[hybrid DFT (HSE06)] BaSnScNbO₆ [R3m]: theoretical bandgap = 3.06 eV
[hybrid DFT (HSE06)] C₄H₁₂F₄O₂S₂Pb₂ [P-1], at p = 4.5 GPa: theoretical bandgap = 5.14 eV
[TM] Pt₂ZnGe₂ [P-3m1] (remark: doubtful: the cell isn't fully relaxed): theoretical bandgap = 0.00 eV
[HISS] RuNi₂Ga [P4/mmm], same cell size and shape as FeNi₂Ga: theoretical bandgap = 0.00 eV
[hybrid DFT (HSE06)] ZnSb₂O₆ [C2/m], at p = 20 GPa: theoretical bandgap = 2.72 eV; vs measured: ZnSb2O6 (P42/mnm): optical gap = 3.38 eV (the weak onset of a forbidden direct transition, at an unstated temperature, from a Tauc plot, on a single crystal)
[DFT (r2SCAN)] Nb₆NiAu [Pm-3]: theoretical bandgap = 0.00 eV
[hybrid DFT (HSE06)] CoNi4 [I4/mmm]: theoretical bandgap = 0.00 eV
[hybrid DFT (HSE06)] Al₇P₆Sb [Cm], uniaxial [010] strain of -0.75%: theoretical bandgap = 1.13 eV
[LDA (VWN)] Y₂Pt₃Pd₃ [Pmmm], same cell size and shape as Sc₂Pt₃Pd₃: theoretical bandgap = 0.00 eV
[HSEsol] Ca₃YNP₂ [Immm]: theoretical bandgap = 1.27 eV
[r2SCAN+rVV10] C₄H₁₀Cl₂N₁₀Zn [C2/c], at p = 4 GPa: theoretical bandgap = 4.64 eV
[DFT-PBEsol] Hg₄ZnSeTe₄ [R3m], uniaxial [0001] strain of -1%: theoretical bandgap = 0.00 eV
[B1WC] SrN₆ [Fddd]: theoretical bandgap = 4.93 eV
[hybrid DFT (HSE06)] HfZrNbN₃ [P3m1], same cell size and shape as HfTiNbN₃: theoretical bandgap = 0.00 eV
[SOGGA] Cu₂HgSnSe₂Te₂ [P1], P1-ordered, unlike-pair fraction 50%: theoretical bandgap = 0.00 eV
[HSE06+D3] C10H12O8 [P-1], at 2 GPa: theoretical bandgap = 4.55 eV
[GW (G0W0 from r2SCAN)] TeAsI [P2₁/m], +2.4% biaxial strain in (100), no Poisson relaxation: theoretical bandgap = 1.48 eV
[DFT-PBEsol] Mo₂FeB₂ [P4/mbm], ε_biax = +0.8% in the (110) plane: theoretical bandgap = 0.00 eV
[GW (G0W0 from PBEsol)] MgZn₂O₃ [I-4m2], ε_biax = -1% in the (110) plane: theoretical bandgap = 2.99 eV; vs measured: MgZn2O3 (alloy, P63mc): band gap = 3.99 eV (film, optical transmission)
[DFT (r2SCAN)] Ta4Nb7 [P-1], -0.5% biaxial strain in the (001) plane: theoretical bandgap = 0.00 eV
[hybrid DFT (HSE06)] La₂CrAlO₆ [P4/mmm], same cell size and shape as Ac₂CrAlO₆: theoretical bandgap = 3.52 eV
[AM05] ScMnGe [P-62m]: theoretical bandgap = 0.00 eV
[evGW@r2SCAN] monoclinic WO3 [P21/c], +1.5% shear strain between [010] and [001]: theoretical bandgap = 3.21 eV; vs measured: unstrained WO3 (P21/c): band gap = 2.7 eV
[HSE12s] Mn₅Ga₂Ge [I-4m2], +2% biaxial strain in (001), no Poisson relaxation (remark: not the ground state): theoretical bandgap = 0.00 eV
[rev-vdW-DF2] ordered SnS₀.₇₅Se₀.₂₅ [Amm2], at p = 1.5 GPa: theoretical bandgap = 0.21 eV; vs measured: SnS0.75Se0.25 (alloy, orthorhombic, Pnma): smallest direct gap = 1.2 eV (film, UV-Vis transmission)
[hybrid DFT (HSE06)] Lu₂Bi₄O₉ [C2], same cell size and shape as La₂Bi₄O₉: theoretical bandgap = 2.53 eV
[GLLB-SC] Ba2Zn2Se3S [C2/m]: theoretical bandgap = 4.00 eV
[DD-PBE0] MgGeAs₂ [I-42d]: theoretical bandgap = 1.18 eV
[hybrid DFT (HSE06)] Mo₈Cr [I4/mmm], ε_biax = +2% in the (001) plane: theoretical bandgap = 0.00 eV
[hybrid DFT (HSE06)] CoPd₂PtNi₄ [P4/mmm]: theoretical bandgap = 0.00 eV
[hybrid DFT (HSE06)] Y₂C₃N₆ [C2/m], ε_biax = -2.4% in the (001) plane: theoretical bandgap = 3.47 eV
[r2SCANh] Ga₄PAsSb₂ [I-42m], same cell size and shape as In₄PAsSb₂: theoretical bandgap = 0.00 eV